DFT results

r2SCAN meta-GGA run on NaGd(CO3)2 [Pmc21] finished: theoretical density = 4.51 g/cm³, atomisation energy per atom = 6.00 eV/atom
r2SCAN meta-GGA run on Ca2SbN3 [C2/m, monoclinic] finished: net magnetization = 0.00 μB/atom
r2SCAN meta-GGA run on Pt3Zr3Sc2 [P63/mcm, hexagonal] finished: mean atomic volume = 19.5 A^3/atom
r2SCAN+U run on MnNi3CuO5 [Cm, monoclinic] finished: calculated lowest direct bandgap = 1.04 eV
DFT (PBE) run on TiCu2K2Se4 [Cm, monoclinic] finished: net magnetization = 0.00 μB/atom
the learned potential PET-MAD, at its own relaxed structure and not DFT's run on Tl3CuF5 [C2/c] finished: V_atom (MLIP) = 17.44 A^3/atom, energy of formation ΔEf from a machine-learned interatomic potential = -1.819 eV/atom, machine-learning force field (MLFF) energy above rival phases = 28 meV per atom
r2SCAN meta-GGA run on Tl4CsF5 [P-1, triclinic] finished: theoretical density = 6.96 g/cm³, decomposition energy (negative if stable) = 49 meV per atom, atomisation energy per atom = 3.37 eV/atom
DFT (PBE) run on FeGdSi [P4/nmm, tetragonal] finished: mean atomic volume = 18.1 A^3/atom
r2SCAN meta-GGA run on TmCs3O3 [C2/m, monoclinic] finished: E_f = -2.15 eV/atom
r2SCAN+rVV10 run on AgBaTeF [P4/nmm, tetragonal] finished: mean atomic volume = 24.5 A^3/atom
r2SCAN+rVV10 run on AuPtLa [Imm2, orthorhombic] finished: bulk modulus = 91 GPa
DFT (PBE) run on barium dihydride [Pnma, orthorhombic] finished: E_f = -0.51 eV/atom [observed: formation enthalpy -179 kJ/mol (298 K)]
r2SCAN meta-GGA run on AuRb4I3 [I4/mmm, tetragonal] finished: mean atomic volume = 48.9 A^3/atom
DFT (PBE) run on YLiAs [P63/mmc, hexagonal] finished: net magnetization = 0.00 μB/atom
HSEsol run on AcKSiS4 [Ama2, orthorhombic] finished: E_f = -1.59 eV/atom
DFT (PBE) run on WFe2Cs2O7 [C2, monoclinic] finished: largest atomic magnetic moment = 3.16 Bohr magnetons, saturation magnetization = 0.00 T, lowest energy among non-FM spin configurations, referenced to FM = -655 meV per magnetic atom
HSE06 hybrid DFT run on rhodium orthovanadate [P-421m, tetragonal] finished: calculated E_gap = 1.35 eV
PBE+U run on iron difluoride [C2/m, monoclinic] finished: largest atomic magnetic moment = 3.44 Bohr magnetons, saturation magnetization = 0.40 T, lowest energy among non-FM spin configurations, referenced to FM = -22 meV per magnetic atom [observed: FeF2 (P42/mnm): ordered moment 4 μB (for Fe, 23 K); FeF2 (amorphous): saturation moment per atom 1.3 μB (film, approximate; saturated at high field, below 21 K, magnetization)]
HSE06 hybrid DFT run on rutile hafnium(IV) oxide finished: mean atomic volume = 12.6 A^3/atom [observed: HfO2 (P21/c): volume 11.53 Å³/atom (diffraction)]
r2SCAN meta-GGA run on Fe2Co2Li3O8 [C2/m, monoclinic] finished: mean atomic volume = 8.8 A^3/atom
r2SCAN+U run on MnAsO4·H2O [C2/c, monoclinic] finished: calculated lowest direct bandgap = 2.29 eV
r2SCAN+U run on Fe5CaO8 [I-4m2, tetragonal] finished: theoretical density = 4.57 g/cm³, decomposition energy (negative if stable) = 63 meV per atom
r2SCAN meta-GGA run on HgRbCl3 [P63/mmc, hexagonal] finished: theoretical density = 4.34 g/cm³, decomposition energy (negative if stable) = 52 meV per atom, atomisation energy per atom = 2.38 eV/atom
HSE06 hybrid DFT run on barium metaantimonate [P-31m, trigonal] finished: E_f = -1.93 eV/atom